First-principles data

HSE06 run on Hf3In (P6_3/mmc, No. 194) (remark: doubtful: it includes the strain energy of another functional's geometry) finished: formation enthalpy = -0.14 eV/atom
HSE06+D3 run on CdI2-type SiS2 finished: average electron effective mass = 0.38 m₀
PBEsol run on BaCaSn (0 0 1) (Pnma, No. 62), 19.1 Å film finished: E_surf = 0.60 J/m^2
HISS+SOC run on Sr4PbSe5 (1 0 0) (I4/m, No. 87), 19.6 Å film finished: E_vac − E_CBM = 2.57 eV
HSE06 run on Mg2SnSiP4 (I-4) finished: calculated largest E_g near the Fermi energy = 2.338 eV, calculated HOMO-LUMO gap = 2.338 eV
r2SCAN run on stannite-type Cu2HgGeTe4 (1 0 0), 6.1 Å film finished: E_vac − E_CBM = 4.43 eV
r2SCAN run on GaP (R-3m) finished: volume per atom = 20.3 Å3/atom; vs observed: GaP (F-43m): volume 20.24 Å³/atom (diffraction)
r2SCAN+D3(BJ) run on In3Ga5Se6S2 (Pm, No. 6), neutral Se vacancy (site 5 of 6), 32-atom cell, from the pure elements finished: energy of formation = 2.28 eV
HSE06 run on Ta8Mo (I4/mmm), (110) surface, 13.9 Å film finished: vacuum work function = 4.93 eV
r2SCAN run on CsNaCuP (P2_1/m, No. 11), Sn-on-P substitution, 1 in 8 finished: substitutional energy = 1.84 eV
HSE06 run on Mg4Zn4Te3Se5 (P1) finished: calculated E_gap = 2.56 eV
PBEsol run on Fe15Co (Pm-3m, No. 221), neutral Fe vacancy (site 4 of 4), 32-atom cell finished: mean density of states in a window of roughly ±0.4 eV centred on E_F = 0.990 states/eV per atom, spin polarization near E_F = 21.83 %, total spin magnetic moment of the cell = 66.75 μ_B, largest local spin magnetic moment μ_spin = 2.319 μ_B
r2SCAN0 run on Al2SnWO8 (Cm, No. 8), neutral native Al interstitial, 36-atom cell (remark: doubtful) finished: calculated largest E_g near the Fermi energy = 2.067 eV
LDA run on TiTe3 (P2_1/m, No. 11) finished: mean density of states in a window of roughly ±0.4 eV centred on E_F = 0.402 states/eV per atom
r2SCAN run on Ba2CaAg2S4 (0 1 0) (C2/m, No. 12), 8.1 Å film finished: E_surf = 0.86 J/m^2
r2SCAN+rVV10 run on cubic NiO, H-on-O substitution, 1 in 16 (remark: not the ground state) finished: total spin magnetic moment of the cell = 31 μ_B, largest local spin magnetic moment μ_spin = 1.694 μ_B
r2SCAN run on Ta3NbIr2Al6 (P3m1, No. 156) finished: mean density of states in a window of roughly ±0.4 eV centred on E_F = 0.500 states/eV per atom, E_mix (ref. Ta2IrAl3 and Nb2IrAl3, both P63/mmc) = 0.617 meV/atom
PBEsol run on Sc2CuGa2 (P4/mbm, No. 127), neutral Sc vacancy, 30-atom cell finished: mean density of states in a window of roughly ±0.4 eV centred on E_F = 0.721 states/eV per atom
HSE06 run on CoO (P6_3mc, No. 186) (remark: not the ground state) finished: magnetic moment = 1.50 μB per atom
mBEEF run on CuNb2Se6, nanosheet finished: vacuum work function = 5.36 eV
rev-vdW-DF2 run on SrPt2CuGa (I-4m2, No. 119), Cd-on-Cu substitution, 1 in 5 (remark: doubtful: it includes the strain energy of another functional's geometry) finished: substitutional energy = -0.16 eV
r2SCAN run on delta′-Ti2N, Au-on-Ti substitution, 1 in 20 finished: a-axis length = 4.151 Å, c lattice constant = 8.894 Å, average of the 3 shortest interatomic distances from the doping site = 2.450 Å, relative change in volume per atom = 1.534 %
SevenNet-0 (machine-learned potential) run on LuY2Fe9 (R-3m, No. 166) finished: volume per atom = 15.1 Å3/atom
optB86b-vdW run on Ti4C2GeSn (P-6m2, No. 187), Mg-on-Sn substitution, 1 in 4 finished: mean density of states in a window of roughly ±0.4 eV centred on E_F = 0.430 states/eV per atom
r2SCAN+SOC run on Ba3Zn2Ge2 (Immm, No. 71) finished: mean density of states in a window of roughly ±0.4 eV centred on E_F = 0.522 states/eV per atom
optB88-vdW run on W4S6TeSe (Pm) (remark: doubtful: it includes the strain energy of another functional's geometry) finished: E_mix (ref. W2S3Se and W2S3Te, both P2/m) = 2.866 meV/atom
HSE06 run on K2VCl3F (Immm, No. 71) (remark: not the ground state) finished: calculated E_gap = 3.16 eV
LDA run on SrCoGa5 (P4/mmm, No. 123), Ge-on-Ga substitution (12-fold site), 1 in 20 finished: mean density of states in a window of roughly ±0.4 eV centred on E_F = 0.410 states/eV per atom
HSE06 run on VWTaC3 (P3m1, No. 156), Cr-on-vanadium substitution, 1 in 4 (remark: doubtful: the cells may be in different spin or electronic states, so their differences needn't come from the stated change) finished: mean density of states in a window of roughly ±0.4 eV centred on E_F = 0.247 states/eV per atom, total spin magnetic moment of the cell = 5.655 μ_B
PBEsol run on RuCo3Ge3Si (R3, No. 146), neutral Ru on the Ge site, 32-atom cell finished: average outward breathing displacement of the defect's nearest neighbours = -0.015 Å, maximum atomic displacement in the host lattice = 0.281 Å
HSE06 run on Ga8PAs6Sb (Cm, No. 8), Ge-on-As substitution (site 4 of 6), 8.33% Ge finished: calculated largest E_g near the Fermi energy = 0.815 eV, calculated HOMO-LUMO gap = 0.000 eV
HSE06 run on BaTiO3 (C2/c, No. 15) finished: volume per atom = 17.9 Å3/atom; vs observed: BaTiO3 (R3m): volume 12.84 Å³/atom (diffraction)